First-principles data

formula	symmetry	system	theory	result	experimental value
Co₂AgCu₃	Pm, monoclinic	-	DFT-PBEsol	magnetic moment per atom 0.50 Bohr magnetons per atom	-
Ti₂SC	P6₃/mmc, hexagonal	-	DFT-PBE	density of states N(E) averaged over approximately E_F ± 0.2 eV 0.251 states/eV per atom	-
MgZn₃S₄	P3m1, trigonal	biaxially strained by +3% in the (0001) plane	HSEsol	calculated VBM–CBM gap 3.25 eV	Zn0.75Mg0.25S (alloy, P63mc): band gap 3.95 eV (film, 300 K, optical transmission)
ZrSnO₄	C2, monoclinic	(001) in-plane biaxial strain of +1.5%, no out-of-plane cell relaxation	DFT-PBEsol	calculated VBM–CBM gap 2.59 eV	-